Calculated properties

DFT (PBE) run on In6TeS2Se3, sheet (remark: doubtful) finished: valence band maximum below the vacuum level = 5.87 eV
WC run on TiNbRu4Al2 [R-3m], (10-10) surface, 5.0 Å thin film (remark: doubtful: it includes the strain energy of another functional's geometry) finished: specific surface energy = 3.11 J m⁻²
HSE06@PBE run on Al8AsPSb6 [Amm2] finished: theoretical electronic band gap = 1.32 eV
DFT (PBE) run on CsGaS2-mC16, (001) surface, 16.6 Å thin film finished: EA = 2.58 eV
DFT (PBEsol) run on rhombohedral elemental antimony, (0001) surface, 7.3 Å thin film finished: specific surface energy = 0.28 J m⁻²
DFT (PBEsol) run on ordered WS1.75Te0.25 [P3m1], Sc(W) center (site 4 of 4), 1 in every 12 substituted (remark: doubtful: it includes the strain energy of another functional's geometry) finished: energy of substitution = -0.24 eV
PBE+D3(BJ) run on P-copper tungsten sulfide, sheet, N = 2 layers finished: mean nearest-neighbour distance = 2.260 angstrom, geometric thickness (center to center of the outermost atoms) = 7.708 angstrom, average interlayer spacing = 5.096 angstrom
DFT (PBEsol) run on TaNbC [P3m1], (11-20) surface, 7.8 Å thin film finished: work function φ = 3.56 eV
PBE+D3(BJ) run on In2AlGaP4 [Pm] finished: volume per atom = 22.8 Å^3/atom
MS2 run on AlB2-type ScB2 [P6/mmm], (11-20) surface, 7.8 Å film finished: work function φ = 3.74 eV [lab value: work function 5 eV (single crystal, (11-20) face, synchrotron X-ray photoemission)]
PBE+D3(BJ) run on SeO2 [Pmc21], F substituting for O (site 1 of 3), 1 in 16 (remark: doubtful: the moment doesn't fit the electron count, so bands are partly filled on this k-mesh) finished: net μ_spin per cell = 0.778 μ_B, largest local spin magnetic moment μ_spin = 0.060 μ_B
DFT (PBE) run on WMoN [I41md], (110) surface, 7.5 Å film finished: density of electronic states g(E) within roughly 0.2 eV on either side of the Fermi level = 0.596 states/eV per atom